Simulation summary

GdPdAl [Pnma, orthorhombic]
functional: HSE
theoretical energy band gap: 0.0 eV

coesite (silica), +1.6% biaxial strain in the (010) plane
functional: DSH
theoretical direct band gap: 10.15 eV
observed: unstrained SiO2 (P42/mnm): optical gap = 8.75 eV (single crystal, 290 K, optical absorption threshold)

Ge2STe3 [P-3m1, trigonal], on the lattice of Hf2STe3
functional: SOGGA
theoretical energy band gap: 0.0 eV

orthoenstatite-type magnesium metagermanate, -2.25% biaxial strain in the (001) plane
functional: rev-vdW-DF2
mh* (harmonic average over directions): 6.500 m0

AuSe2Br6 [P-1, triclinic], at 1 GPa
functional: LDA
N(E) within ~0.2 eV of EF: 0.319 states/eV per atom

NaMgBiI6 [P312]
functional: HSE
theoretical energy band gap: 3.4 eV

W3S2Se2Te2 [P3m1, trigonal], at 1 GPa
functional: GW (G0W0@HSE06)
remark: doubtful: the step to a band edge, which was taken from another method's bands, may not hold here
theoretical direct band gap: 2.144 eV

MnAg4Sn [R3m, rhombohedral]
functional: BEEF-vdW
theoretical energy band gap: 0.0 eV